First-principles data

tetragonal GaAl4Sb5 (I-4) was studied in RPBE, where its harmonic mean of the directional hole effective masses equals 0.143 m0.
Within vdW-DF2, tetragonal SrCaTi2O6 (I-42m) (shear strain of +3% between the [100] and [001] directions) (remark: doubtful) is found to have a harmonic mean of the directional hole effective masses of 2.312 m0.
monoclinic Ga3AlAs4 (Cm) was studied in PBEsol, where its harmonic mean of the directional hole effective masses equals 0.129 m0.
Within PBE, trigonal Mg4As2O9 (P-3) (pressurized to 6 GPa) (remark: doubtful) is found to have a harmonic mean of the directional hole effective masses of 2.357 m0.
monoclinic Al2SiGeO7 (Cm) was studied in AM05 (remark: doubtful), where its harmonic mean of the directional hole effective masses equals 1.855 m0.
Within PBE+D3(BJ)+SOC, cubic In3GaP4 (P-43m) (+2.4% (111) biaxial strain) is found to have a harmonic mean of the directional hole effective masses of 0.138 m0.
Mg6CdZnSe8 (Cmmm) was studied in revPBE+D3 (remark: doubtful), where its harmonic mean of the directional hole effective masses equals 0.490 m0.
Within PBEsol, a two-dimensional crystal of SnPtS2Se2 (uniaxial strain of +2% in the sheet plane, transverse to the shortest primitive vector, no Poisson relaxation) is found to have a harmonic mean of the directional hole effective masses of 0.398 m0, a strain energy E_s of 3.413 meV atom⁻¹ and a σ_2D (uniaxial, tensile positive) of 1.494 N/m.
delafossite AgTaN2 (+2% (0001) biaxial strain) was studied in PBE, where its harmonic mean of the directional hole effective masses equals 0.327 m0, its strain energy E_s equals 12.11 meV atom⁻¹ and its direction-averaged in-plane stress σ_ip (positive for tension) equals 7.025 GPa.
layered Li2MnO3 (+3% (001) biaxial strain) was studied in LDA, where its harmonic mean of the directional hole effective masses equals 2.974 m0, its largest single-site spin moment (m_max) equals 2.540 μ_B, its strain energy E_s equals 13.40 meV atom⁻¹ and its direction-averaged in-plane stress σ_ip (positive for tension) equals 9.370 GPa. As measured, unstrained Li2MnO3 (C2/m) has an ordered moment of 2.345 μB (for Mn, 6 K, neutron powder diffraction).
Within PBE, monoclinic InScAlN3 (Cm) (fixed InGaAlN3 cell) is found to have a harmonic mean of the directional hole effective masses of 1.507 m0.
hexagonal Mg2TeSe (P-6m2) was studied in revTPSS (remark: doubtful), where its harmonic mean of the directional hole effective masses equals 0.355 m0.
monoclinic Cu2SnO3 (Cc) was studied in PBEsol (remark: doubtful: the gap is so narrow that the bands may be inverted), where its harmonic mean of the directional hole effective masses equals 4.568 m0.
Within rev-vdW-DF2, Ge2SbAsS5 (P3m1) is found to have a harmonic mean of the directional hole effective masses of 1.108 m0.
rhombohedral InAlGa2O6 (R3) (uniaxially strained by +3% along [1-100]) was studied in GLLB-SC (remark: doubtful), where its harmonic mean of the directional hole effective masses equals 2.328 m0.
rhombohedral BaAl2HfO6 (R32) was studied in r²SCAN+D3(BJ)-ATM, where its harmonic mean of the directional hole effective masses equals 1.076 m0.
h-BN (-3% (0001) biaxial strain) was studied in r²SCAN+rVV10 (remark: doubtful), where its harmonic mean of the directional hole effective masses equals 0.972 m0.
Within r²SCAN+rVV10, triclinic Ti2SiGeN4O2 (P1) (-1% (001) biaxial strain) is found to have a harmonic mean of the directional hole effective masses of 1.694 m0.
matlockite (PbFCl) (pressurized to 4 GPa) was studied in PBE (remark: doubtful), where its harmonic mean of the directional hole effective masses equals 0.893 m0.
alpha-CsPbI3 was studied in r²SCAN, where its harmonic mean of the directional hole effective masses equals 0.155 m0.
4H-SiC (+2% (0001) biaxial strain) was studied in GFN1-xTB (tight binding), where its harmonic mean of the directional hole effective masses equals 0.740 m0, its strain energy E_s equals 13.36 meV atom⁻¹ and its direction-averaged in-plane stress σ_ip (positive for tension) equals 9.158 GPa. As measured, unstrained SiC (4H, P63mc) has a hole mass of 1 m_e (300 K).
Within PBE+D3(BJ), monoclinic ScVAs2Br2 (Pm) (uniaxially strained by +0.5% along [010]) (remark: doubtful) is found to have a harmonic mean of the directional hole effective masses of 2.351 m0.
Within PBE, Ga4P3As (Cm) (-3% uniaxial strain along [010]) is found to have a harmonic mean of the directional hole effective masses of 0.170 m0, a strain energy E_s of 8.189 meV atom⁻¹ and a uniaxial stress σ (positive in tension) of -4.028 GPa.
Within PBE+D3, tetragonal SiO2 (I4/mmm) (pressurized to 12 GPa) is found to have a harmonic mean of the directional hole effective masses of 1.655 m0.
Within PW91, cubic HfPtSi (F-43m) is found to have a harmonic mean of the directional hole effective masses of 0.415 m0.
monoclinic Al6N5P (Cm) (-3% (001) biaxial strain) was studied in PBE (remark: doubtful), where its harmonic mean of the directional hole effective masses equals 0.365 m0.
orthorhombic InGaN2 (Pmc21) was studied in PBE, where its harmonic mean of the directional hole effective masses equals 0.142 m0.
Within PBEsol, hexagonal Ba3SeTe2 (P-6m2) is found to have a harmonic mean of the directional hole effective masses of 0.422 m0, a G_VRH of 17.13 GPa, a Young's modulus E in the Hill approximation of 43.92 GPa, a single-crystal elastic constant C11 of 50.42 GPa and a single-crystal elastic constant C12 of 24.20 GPa.
Within PBEsol, cubic Ba2ZrSnO6 (Fm-3m) (pressurized to 4 GPa) (remark: doubtful) is found to have a harmonic mean of the directional hole effective masses of 1.166 m0.
rhombohedral NaLuS2 (R-3m) was studied in PBE, where its harmonic mean of the directional hole effective masses equals 0.507 m0.
A sheet of BiSb5Te9 (+2% uniaxial strain along a shortest lattice vector) was studied in PBE, where its harmonic mean of the directional hole effective masses equals 0.420 m0, its strain energy E_s equals 2.146 meV atom⁻¹ and its σ_2D (uniaxial, tensile positive) equals 1.044 N/m.
tetragonal Hf3ZrO8 (P-42m) was studied in PBE (remark: doubtful), where its harmonic mean of the directional hole effective masses equals 1.293 m0.